{"compound": "cubic vanadium nitride", "method": "PBE", "volume [Å³/atom]": 8.7, "experiment": "volume = 8.79 Å³/atom (diffraction)"}
{"compound": "LiZnSn2", "space_group": "P-3m1", "method": "PBE", "volume [Å³/atom]": 22.7}
{"compound": "fluorite-type cobalt disilicide", "space_group": "Fm-3m", "system": "+1.2% isotropic strain within the (001) plane", "method": "PW91", "volume [Å³/atom]": 13.0, "experiment": "unstrained CoSi2 (Fm-3m): volume = 12.87 Å³/atom (diffraction)"}
{"compound": "AgBiNH", "space_group": "R3m", "method": "vdW-DF", "volume [Å³/atom]": 18.2}
{"compound": "α-gallium phosphate", "space_group": "P3121", "system": "+1.2% isotropic strain within the (0001) plane", "method": "LDA", "volume [Å³/atom]": 12.5, "experiment": "unstrained GaPO4 (P3121): volume = 12.60 Å³/atom (173 K, diffraction)"}
{"compound": "tetragonal BST50 (BaSrTi2O6)", "space_group": "P4/mmm", "method": "SevenNet-0 (machine-learned potential)", "volume [Å³/atom]": 12.7}
{"compound": "hexagonal W5Ge3", "space_group": "P63/mcm", "system": "+2.25% isotropic strain within the (0001) plane", "method": "PET-MAD-S 1.6 (machine-learned potential)", "volume [Å³/atom]": 15.7}
{"compound": "rhombohedral YAl3O6", "space_group": "R3", "system": "+2.4% [0001] uniaxial strain", "method": "PET-OMAD-S (machine-learned potential)", "volume [Å³/atom]": 9.8}
{"compound": "tetragonal InGa2As3", "space_group": "I-4m2", "system": "+1.2% isotropic strain within the (001) plane", "method": "PBEsol", "volume [Å³/atom]": 24.8}
{"compound": "A15 V3Ge", "space_group": "Pm-3n", "method": "PBE", "volume [Å³/atom]": 13.5, "experiment": "volume = 13.65 Å³/atom (diffraction)"}
{"compound": "Li2ClBr", "space_group": "P3m1", "system": "-1% biaxial strain in the (0001) plane", "method": "revPBE+D3(BJ)", "volume [Å³/atom]": 21.3}
{"compound": "delta′-dititanium nitride", "method": "PBE", "volume [Å³/atom]": 12.8, "experiment": "volume = 12.58 Å³/atom (diffraction)"}
{"compound": "monoclinic SnPbSi2O8", "space_group": "Pm", "method": "PBEsol", "volume [Å³/atom]": 10.4}
{"compound": "orthorhombic SnSi3C2Ge2", "space_group": "Cmm2", "method": "r2SCAN", "volume [Å³/atom]": 16.3}
{"compound": "rhombohedral ZnTiCSe", "space_group": "R3m", "method": "PBE", "volume [Å³/atom]": 18.1}
{"compound": "monoclinic InGaTeSe", "space_group": "P2/m", "method": "r2SCAN", "volume [Å³/atom]": 25.8}
{"compound": "rhombohedral lithium niobate", "space_group": "R3c", "method": "PBEsol", "volume [Å³/atom]": 10.6, "experiment": "volume = 10.62 Å³/atom (293 K, diffraction)"}
{"compound": "monoclinic ZnCuSn2O6", "space_group": "Cm", "method": "PBE", "volume [Å³/atom]": 13.7}
{"compound": "monoclinic SbNbCl8", "space_group": "C2/m", "system": "P = 2 GPa", "method": "vdW-DF-cx", "volume [Å³/atom]": 24.5}
{"compound": "trigonal yttrium fluoride (YF3)", "space_group": "P-3m1", "method": "PBEsol", "remark": "doubtful", "volume [Å³/atom]": 14.4, "experiment": "YF3 (Pnma): volume = 11.95 Å³/atom (diffraction)"}
{"compound": "tetragonal IrCo2CuAl2", "space_group": "P-4m2", "method": "PET-OMat-S (machine-learned potential)", "volume [Å³/atom]": 15.6}
{"compound": "tetragonal ordered MnSe0.25Te0.75", "space_group": "P4mm", "system": "-1% isotropic strain within the (001) plane", "method": "rev-vdW-DF2", "volume [Å³/atom]": 24.6}
{"compound": "rhombohedral K2NbBiO6", "space_group": "R3", "method": "PBEsol", "volume [Å³/atom]": 16.2}
{"compound": "tetragonal RuIr", "space_group": "P4/mmm", "method": "PBE", "volume [Å³/atom]": 14.1}
{"compound": "rhombohedral ordered KCl0.5Br0.5", "space_group": "R-3m", "system": "-3% isotropic strain within the (0001) plane", "method": "BLYP", "volume [Å³/atom]": 35.3}
{"compound": "Zr2HfO6", "space_group": "I4/mmm", "system": "at 3 GPa", "method": "r2SCAN", "volume [Å³/atom]": 10.8}
{"compound": "In3AlP4", "space_group": "Pm", "method": "LAK", "volume [Å³/atom]": 25.1}
{"compound": "NbW3S4Se4", "space_group": "Pm", "system": "+0.75% uniaxial strain along [010]", "method": "GFN1-xTB (tight binding)", "volume [Å³/atom]": 17.6}
{"compound": "tetragonal ordered W0.875Mo0.125", "space_group": "P-4m2", "system": "-3% [110] uniaxial strain", "method": "GFN1-xTB (tight binding)", "volume [Å³/atom]": 17.7}
{"compound": "tetragonal ordered Sn0.5Ge0.5Te", "space_group": "P4/mmm", "method": "r2SCAN", "volume [Å³/atom]": 29.6}
{"compound": "tetragonal Ru7Co", "space_group": "P4/mmm", "method": "PBEsol", "volume [Å³/atom]": 13.0}
{"compound": "monoclinic ordered RuGe0.25Si0.75", "space_group": "P21", "method": "r2SCAN", "volume [Å³/atom]": 13.3}